[LDA+U] Na8SF6 in R-3: calculated band gap Eg = 2.68 eV
[SOGGA] HfZr2 in #191: density of states N(E) averaged over approximately EF ± 0.2 eV = 0.762 states/eV per atom, ⟨vF⟩ = 3.813 10⁵ m/s
[PET-OMAD-S (machine-learned potential)] RbTlTe in #160: elastic tensor component C44 = 9.45 GPa, polycrystalline Poisson's ratio ν (Hill average) = 0.315, polycrystalline longitudinal elastic wave velocity vl = 2.100 km/s, polycrystalline transverse sound velocity = 1.092 km/s, Debye characteristic temperature from elastic data = 105.1 K
[r2SCAN] Sn4Te3Se in #5 (remark: without LO-TO splitting): highest-frequency Γ mode without LO–TO splitting = 123 1/cm
[HSE06+D3(BJ)] rubidium hexachlorozirconate in #148: calculated min. direct gap = 4.883 eV
[vdW-DF-cx] Au2Sn3In in #187 (remark: doubtful: it includes the strain energy of another functional's geometry): E_form = -0.06 eV/atom
[SevenNet-0 (machine-learned potential)] In2GaTe2Se in #164, biaxially strained by +3% in the (11-20) plane, cell otherwise fixed: strain energy Es = 5.548 meV/atom, average in-plane normal stress (+ tensile, − compressive) = 1.001 GPa
[PET-MAD-S 1.6 (machine-learned potential)] BaSrGa in #216: E_form = -0.26 eV/atom
[HSE06] MgCuPdAu in #47, using the MgPtPdAu cell parameters: density of states N(E) averaged over approximately EF ± 0.2 eV = 0.241 states/eV per atom, ⟨vF⟩ = 9.087 10⁵ m/s
[r2SCAN] CaSb2SnO6 in #146: lowest zone-center optical phonon frequency (negative if imaginary) = 44.77 1/cm, one-third of the trace of the high-frequency dielectric tensor = 3.768, long-wavelength index of refraction (isotropic average) = 1.941, extraordinary minus ordinary refractive index = -0.058
[r2SCAN] MgGaInSe2Te2 in #5: conduction-band effective mass = 0.19 mₑ
[r2SCAN] HfSe2 in Pnma: lowest zone-center optical phonon frequency (negative if imaginary) = 20.21 1/cm
[LDA] Cd2Zn2S3Te in #160, biaxially strained by -3% in the (0001) plane, cell otherwise fixed: strain energy Es = 19.72 meV/atom, average in-plane normal stress (+ tensile, − compressive) = -4.818 GPa
[BEEF-vdW] La2SnN in #166: density of states N(E) averaged over approximately EF ± 0.2 eV = 0.431 states/eV per atom, ⟨vF⟩ = 4.559 10⁵ m/s
[PBEsol] BaSr7Ge16 in #6, using the BaSr7Si16 cell parameters: average nearest-neighbor distance = 2.755 Å, avg. NN distance at the Ge site (3 neighbors) = 2.557 Å
[RPA@r2SCAN] fluorite calcium fluoride, starting from the Immm structure: E_form = -4.19 eV/atom [expt.: formation enthalpy = -1220 kJ/mol (298 K, thermochemical tables)]